DFT results

When Sr₂HfRuO₆ in #87 is calculated with RPBE, the mean atomic volume is 13.5 A^3/atom. We ran WC on TiSn in P63mc and found that its mean atomic volume is 23.8 A^3/atom. We ran PBEsol on T′-phase lanthanum cuprate and found that its mean atomic volume is 14.0 A^3/atom. Measurements on La2CuO4 (Cmce) find a volume of 13.63 Å³/atom (diffraction). We ran SevenNet-l3i5 (machine-learned potential) on LiNbO₃ (lithium niobate) in #12 and found that its mean atomic volume is 12.9 A^3/atom. Experimentally, LiNbO3 (R3c) has a volume of 10.63 Å³/atom (293 K, diffraction). We ran PBEsol on monoclinic strontium zinc tungstate (+1.5% axial strain in the [010] direction) and found that its mean atomic volume is 12.5 A^3/atom. Measurements on unstrained Sr2ZnWO6 (P21/c) find a volume of 12.52 Å³/atom (diffraction). When CdZnTe2 in P3m1 is calculated with PBE+D3(BJ), the mean atomic volume is 31.9 A^3/atom. We ran PET-OMat-S (machine-learned potential) on low quartz (silica) (+1% equibiaxial strain in (0001)) and found that its mean atomic volume is 13.5 A^3/atom. Experimentally, unstrained SiO2 (P3221) has a volume of 12.54 Å³/atom (diffraction). We ran PET-OMat-S (machine-learned potential) on TaCu in #123 and found that its mean atomic volume is 15.1 A^3/atom. When Ba2BiTaO6 in C2/m is calculated with PBEsol, the mean atomic volume is 15.6 A^3/atom. We ran r2SCAN on Sr2ZrNbO6 in P4/mmm and found that its mean atomic volume is 13.7 A^3/atom. When InGaAlP3 in Imm2 (+2% biaxial strain in the (001) plane) is calculated with PBE+D3(BJ), the mean atomic volume is 22.4 A^3/atom. We ran PET-OMat-S (machine-learned potential) on luzonite-type In₀.₂₅Ga₀.₇₅N and found that its mean atomic volume is 12.8 A^3/atom.